1. actinium phosphide in Fm-3m, temperature: 300: r2SCAN lattice thermal conductivity in its best direction at 300 K by the Boltzmann equation in r2SCAN 11.31 W/(m K), mean lattice thermal conductivity with one isotope of each element at 300 K by the Boltzmann equation in r2SCAN 11.31 W/(m K), share of the heat-carrying phonons' scattering that is by four-phonon collisions at 300 K by the Boltzmann equation in r2SCAN 11.0 %, free path beyond which half of the heat is carried at 300 K by the Boltzmann equation in r2SCAN 135.6 nm, lattice thermal conductivity along a at 300 K by the Boltzmann equation in r2SCAN 11.31 W/(m K), lattice thermal conductivity along b at 300 K by the Boltzmann equation in r2SCAN 11.31 W/(m K)
2. TlGaSi7Te12 in P1, temperature: 300: r2SCAN lattice thermal conductivity in its best direction at 300 K by the Boltzmann equation in r2SCAN 0.40 W/(m K), mean lattice thermal conductivity with one isotope of each element at 300 K by the Boltzmann equation in r2SCAN 0.35 W/(m K), share of the heat-carrying phonons' scattering that is by four-phonon collisions at 300 K by the Boltzmann equation in r2SCAN 24.7 %, free path beyond which half of the heat is carried at 300 K by the Boltzmann equation in r2SCAN 23.0 nm, lattice thermal conductivity along a at 300 K by the Boltzmann equation in r2SCAN 0.34 W/(m K), lattice thermal conductivity along b at 300 K by the Boltzmann equation in r2SCAN 0.35 W/(m K)
3. Sc4C3 in I-43d: r2SCAN lattice thermal conductivity in its best direction at 300 K by the Boltzmann equation in r2SCAN 10.60 W/(m K), mean lattice thermal conductivity with one isotope of each element at 300 K by the Boltzmann equation in r2SCAN 11.15 W/(m K), share of the heat-carrying phonons' scattering that is by four-phonon collisions at 300 K by the Boltzmann equation in r2SCAN 11.8 %, free path beyond which half of the heat is carried at 300 K by the Boltzmann equation in r2SCAN 19.6 nm, lattice thermal conductivity along a at 300 K by the Boltzmann equation in r2SCAN 10.60 W/(m K), lattice thermal conductivity along b at 300 K by the Boltzmann equation in r2SCAN 10.60 W/(m K)
4. AlBN2 in P-4m2, temperature: 300, grain: 20: r2SCAN lattice thermal conductivity in its best direction at 300 K by the Boltzmann equation in r2SCAN 100.57 W/(m K), mean lattice thermal conductivity with one isotope of each element at 300 K by the Boltzmann equation in r2SCAN 94.22 W/(m K), share of the heat-carrying phonons' scattering that is by four-phonon collisions at 300 K by the Boltzmann equation in r2SCAN 2.6 %, free path beyond which half of the heat is carried at 300 K by the Boltzmann equation in r2SCAN 68.1 nm, lattice thermal conductivity along a at 300 K by the Boltzmann equation in r2SCAN 100.57 W/(m K), lattice thermal conductivity along b at 300 K by the Boltzmann equation in r2SCAN 100.57 W/(m K)
5. IrSiSe in P2_1/c, temperature: 300, grain: 20: r2SCAN+rVV10 lattice thermal conductivity in its best direction at 300 K by the Boltzmann equation in r2SCAN 30.16 W/(m K), mean lattice thermal conductivity with one isotope of each element at 300 K by the Boltzmann equation in r2SCAN 27.79 W/(m K), share of the heat-carrying phonons' scattering that is by four-phonon collisions at 300 K by the Boltzmann equation in r2SCAN 1.7 %, free path beyond which half of the heat is carried at 300 K by the Boltzmann equation in r2SCAN 177.3 nm, lattice thermal conductivity along a at 300 K by the Boltzmann equation in r2SCAN 24.11 W/(m K), lattice thermal conductivity along b at 300 K by the Boltzmann equation in r2SCAN 30.16 W/(m K)
6. Sn3LaKTe5 in R3m, temperature: 300: r2SCAN+rVV10 lattice thermal conductivity in its best direction at 300 K by the Boltzmann equation in r2SCAN 1.28 W/(m K), mean lattice thermal conductivity with one isotope of each element at 300 K by the Boltzmann equation in r2SCAN 1.10 W/(m K), share of the heat-carrying phonons' scattering that is by four-phonon collisions at 300 K by the Boltzmann equation in r2SCAN 12.5 %, free path beyond which half of the heat is carried at 300 K by the Boltzmann equation in r2SCAN 11.2 nm, lattice thermal conductivity along a at 300 K by the Boltzmann equation in r2SCAN 1.28 W/(m K), lattice thermal conductivity along b at 300 K by the Boltzmann equation in r2SCAN 1.28 W/(m K)
7. GaAlS3 in Cm, temperature: 300: r2SCAN+rVV10 lattice thermal conductivity in its best direction at 300 K by the Boltzmann equation in r2SCAN 22.08 W/(m K), mean lattice thermal conductivity with one isotope of each element at 300 K by the Boltzmann equation in r2SCAN 14.50 W/(m K), share of the heat-carrying phonons' scattering that is by four-phonon collisions at 300 K by the Boltzmann equation in r2SCAN 11.0 %, free path beyond which half of the heat is carried at 300 K by the Boltzmann equation in r2SCAN 83.4 nm, lattice thermal conductivity along a at 300 K by the Boltzmann equation in r2SCAN 11.29 W/(m K), lattice thermal conductivity along b at 300 K by the Boltzmann equation in r2SCAN 22.08 W/(m K)
8. ZnCu2GeTe4 in Pc, temperature: 300: r2SCAN+rVV10 lattice thermal conductivity in its best direction at 300 K by the Boltzmann equation in r2SCAN 8.46 W/(m K), mean lattice thermal conductivity with one isotope of each element at 300 K by the Boltzmann equation in r2SCAN 8.29 W/(m K), share of the heat-carrying phonons' scattering that is by four-phonon collisions at 300 K by the Boltzmann equation in r2SCAN 17.0 %, free path beyond which half of the heat is carried at 300 K by the Boltzmann equation in r2SCAN 143.9 nm, lattice thermal conductivity along a at 300 K by the Boltzmann equation in r2SCAN 8.42 W/(m K), lattice thermal conductivity along b at 300 K by the Boltzmann equation in r2SCAN 7.72 W/(m K); vs measured: ZnCu2GeTe4 (I-4): thermal conductivity = 3.8 W/(m K) (295 K, less the electrons' part, lattice part)
9. wurtsalt ZrZnN2 in P3m1, temperature: 300: r2SCAN lattice thermal conductivity in its best direction at 300 K by the Boltzmann equation in r2SCAN 8.81 W/(m K), mean lattice thermal conductivity with one isotope of each element at 300 K by the Boltzmann equation in r2SCAN 8.43 W/(m K), share of the heat-carrying phonons' scattering that is by four-phonon collisions at 300 K by the Boltzmann equation in r2SCAN 9.4 %, free path beyond which half of the heat is carried at 300 K by the Boltzmann equation in r2SCAN 21.1 nm, lattice thermal conductivity along a at 300 K by the Boltzmann equation in r2SCAN 8.81 W/(m K), lattice thermal conductivity along b at 300 K by the Boltzmann equation in r2SCAN 8.81 W/(m K)
10. CdSb2 in P2_1/c: r2SCAN+rVV10 lattice thermal conductivity in its best direction at 300 K by the Boltzmann equation in r2SCAN 3.21 W/(m K)
11. GaZn2O2N in P3m1, temperature: 300: r2SCAN lattice thermal conductivity in its best direction at 300 K by the Boltzmann equation in r2SCAN 47.71 W/(m K), mean lattice thermal conductivity with one isotope of each element at 300 K by the Boltzmann equation in r2SCAN 48.19 W/(m K), share of the heat-carrying phonons' scattering that is by four-phonon collisions at 300 K by the Boltzmann equation in r2SCAN 8.4 %, free path beyond which half of the heat is carried at 300 K by the Boltzmann equation in r2SCAN 134.9 nm, lattice thermal conductivity along a at 300 K by the Boltzmann equation in r2SCAN 47.71 W/(m K), lattice thermal conductivity along b at 300 K by the Boltzmann equation in r2SCAN 47.71 W/(m K)
12. ZnCdTeS in Pca2_1: r2SCAN lattice thermal conductivity in its best direction at 300 K by the Boltzmann equation in r2SCAN 3.80 W/(m K)
13. alpha-gallium trifluoride, temperature: 300: r2SCAN lattice thermal conductivity in its best direction at 300 K by the Boltzmann equation in r2SCAN 14.95 W/(m K), mean lattice thermal conductivity with one isotope of each element at 300 K by the Boltzmann equation in r2SCAN 11.50 W/(m K), share of the heat-carrying phonons' scattering that is by four-phonon collisions at 300 K by the Boltzmann equation in r2SCAN 7.2 %, free path beyond which half of the heat is carried at 300 K by the Boltzmann equation in r2SCAN 24.2 nm, lattice thermal conductivity along a at 300 K by the Boltzmann equation in r2SCAN 9.72 W/(m K), lattice thermal conductivity along b at 300 K by the Boltzmann equation in r2SCAN 9.72 W/(m K)
14. Be3ZnSe4 in P-43m, temperature: 300: r2SCAN+rVV10 lattice thermal conductivity in its best direction at 300 K by the Boltzmann equation in r2SCAN 28.73 W/(m K), mean lattice thermal conductivity with one isotope of each element at 300 K by the Boltzmann equation in r2SCAN 32.78 W/(m K), share of the heat-carrying phonons' scattering that is by four-phonon collisions at 300 K by the Boltzmann equation in r2SCAN 6.4 %, free path beyond which half of the heat is carried at 300 K by the Boltzmann equation in r2SCAN 148.8 nm, lattice thermal conductivity along a at 300 K by the Boltzmann equation in r2SCAN 28.73 W/(m K), lattice thermal conductivity along b at 300 K by the Boltzmann equation in r2SCAN 28.73 W/(m K)
15. NaReN2 in P63/mmc, temperature: 300: r2SCAN lattice thermal conductivity in its best direction at 300 K by the Boltzmann equation in r2SCAN 100.38 W/(m K), mean lattice thermal conductivity with one isotope of each element at 300 K by the Boltzmann equation in r2SCAN 71.19 W/(m K), share of the heat-carrying phonons' scattering that is by four-phonon collisions at 300 K by the Boltzmann equation in r2SCAN 11.3 %, free path beyond which half of the heat is carried at 300 K by the Boltzmann equation in r2SCAN 106.8 nm, lattice thermal conductivity along a at 300 K by the Boltzmann equation in r2SCAN 100.38 W/(m K), lattice thermal conductivity along b at 300 K by the Boltzmann equation in r2SCAN 100.38 W/(m K)
16. SnHfO4 in Cmmm, temperature: 300: r2SCAN lattice thermal conductivity in its best direction at 300 K by the Boltzmann equation in r2SCAN 46.20 W/(m K), mean lattice thermal conductivity with one isotope of each element at 300 K by the Boltzmann equation in r2SCAN 33.29 W/(m K), share of the heat-carrying phonons' scattering that is by four-phonon collisions at 300 K by the Boltzmann equation in r2SCAN 3.9 %, free path beyond which half of the heat is carried at 300 K by the Boltzmann equation in r2SCAN 74.4 nm, lattice thermal conductivity along a at 300 K by the Boltzmann equation in r2SCAN 25.04 W/(m K), lattice thermal conductivity along b at 300 K by the Boltzmann equation in r2SCAN 26.81 W/(m K)
17. In2HgTe4 in P-42m, temperature: 300: r2SCAN+rVV10 lattice thermal conductivity in its best direction at 300 K by the Boltzmann equation in r2SCAN 1.88 W/(m K), mean lattice thermal conductivity with one isotope of each element at 300 K by the Boltzmann equation in r2SCAN 1.74 W/(m K), share of the heat-carrying phonons' scattering that is by four-phonon collisions at 300 K by the Boltzmann equation in r2SCAN 22.5 %, free path beyond which half of the heat is carried at 300 K by the Boltzmann equation in r2SCAN 28.0 nm, lattice thermal conductivity along a at 300 K by the Boltzmann equation in r2SCAN 1.88 W/(m K), lattice thermal conductivity along b at 300 K by the Boltzmann equation in r2SCAN 1.88 W/(m K)
18. ordered Mg0.75Zn0.25S in P-43m, temperature: 300: r2SCAN lattice thermal conductivity in its best direction at 300 K by the Boltzmann equation in r2SCAN 17.63 W/(m K), mean lattice thermal conductivity with one isotope of each element at 300 K by the Boltzmann equation in r2SCAN 18.55 W/(m K), share of the heat-carrying phonons' scattering that is by four-phonon collisions at 300 K by the Boltzmann equation in r2SCAN 8.9 %, free path beyond which half of the heat is carried at 300 K by the Boltzmann equation in r2SCAN 69.1 nm, lattice thermal conductivity along a at 300 K by the Boltzmann equation in r2SCAN 17.63 W/(m K), lattice thermal conductivity along b at 300 K by the Boltzmann equation in r2SCAN 17.63 W/(m K)
19. TiMn2O6 in P4_2/mnm, temperature: 300: r2SCAN (remark: without scattering by spins) lattice thermal conductivity in its best direction at 300 K by the Boltzmann equation in r2SCAN 26.22 W/(m K), mean lattice thermal conductivity with one isotope of each element at 300 K by the Boltzmann equation in r2SCAN 20.17 W/(m K), lattice thermal conductivity along a at 300 K by the Boltzmann equation in r2SCAN 16.93 W/(m K), lattice thermal conductivity along b at 300 K by the Boltzmann equation in r2SCAN 16.93 W/(m K), lattice thermal conductivity along c at 300 K by the Boltzmann equation in r2SCAN 26.22 W/(m K)
20. zinc-blende GeSi in F-43m, temperature: 300: r2SCAN lattice thermal conductivity in its best direction at 300 K by the Boltzmann equation in r2SCAN 136.61 W/(m K), mean lattice thermal conductivity with one isotope of each element at 300 K by the Boltzmann equation in r2SCAN 206.00 W/(m K), share of the heat-carrying phonons' scattering that is by four-phonon collisions at 300 K by the Boltzmann equation in r2SCAN 11.8 %, free path beyond which half of the heat is carried at 300 K by the Boltzmann equation in r2SCAN 891.1 nm, lattice thermal conductivity along a at 300 K by the Boltzmann equation in r2SCAN 136.61 W/(m K), lattice thermal conductivity along b at 300 K by the Boltzmann equation in r2SCAN 136.61 W/(m K)
21. ilmenite-type magnesium metagermanate, temperature: 300: r2SCAN lattice thermal conductivity in its best direction at 300 K by the Boltzmann equation in r2SCAN 18.12 W/(m K), mean lattice thermal conductivity with one isotope of each element at 300 K by the Boltzmann equation in r2SCAN 17.45 W/(m K), share of the heat-carrying phonons' scattering that is by four-phonon collisions at 300 K by the Boltzmann equation in r2SCAN 2.8 %, free path beyond which half of the heat is carried at 300 K by the Boltzmann equation in r2SCAN 66.7 nm, lattice thermal conductivity along a at 300 K by the Boltzmann equation in r2SCAN 18.12 W/(m K), lattice thermal conductivity along b at 300 K by the Boltzmann equation in r2SCAN 18.12 W/(m K)
22. MgCdGe2As4 in I-4: r2SCAN+rVV10 lattice thermal conductivity in its best direction at 300 K by the Boltzmann equation in r2SCAN 8.64 W/(m K)
23. spinel zinc gallate in Fd-3m, temperature: 300: r2SCAN lattice thermal conductivity in its best direction at 300 K by the Boltzmann equation in r2SCAN 23.68 W/(m K), mean lattice thermal conductivity with one isotope of each element at 300 K by the Boltzmann equation in r2SCAN 24.14 W/(m K), share of the heat-carrying phonons' scattering that is by four-phonon collisions at 300 K by the Boltzmann equation in r2SCAN 4.3 %, free path beyond which half of the heat is carried at 300 K by the Boltzmann equation in r2SCAN 181.5 nm, lattice thermal conductivity along a at 300 K by the Boltzmann equation in r2SCAN 23.68 W/(m K), lattice thermal conductivity along b at 300 K by the Boltzmann equation in r2SCAN 23.68 W/(m K); vs measured: thermal conductivity = 22.1 W/(m K) (spinel, single crystal, 298 K)
24. V2Ba2TlCsO8 in P2_1, temperature: 300: r2SCAN lattice thermal conductivity in its best direction at 300 K by the Boltzmann equation in r2SCAN 0.57 W/(m K), mean lattice thermal conductivity with one isotope of each element at 300 K by the Boltzmann equation in r2SCAN 0.53 W/(m K), share of the heat-carrying phonons' scattering that is by four-phonon collisions at 300 K by the Boltzmann equation in r2SCAN 23.6 %, free path beyond which half of the heat is carried at 300 K by the Boltzmann equation in r2SCAN 1.8 nm, lattice thermal conductivity along a at 300 K by the Boltzmann equation in r2SCAN 0.57 W/(m K), lattice thermal conductivity along b at 300 K by the Boltzmann equation in r2SCAN 0.51 W/(m K)